First-principles data

Calculations on KNiPS4 (P42/mnm, no. 136) (+1% biaxial strain in the (001) plane) with DFT-r2SCAN yield a (001) out-of-plane strain of -0.724 %. With r2SCAN+D3(BJ), we obtain for orthorhombic SiSe2 (Ibam, no. 72) (+3% biaxial strain in the (100) plane) (remark: doubtful) a b lattice parameter of 9.959 angstrom. In the lab, SiSe2 (Ibam) shows a = 5.76, b = 6.03, c = 9.76 Å (diffraction, on the paper's own axes).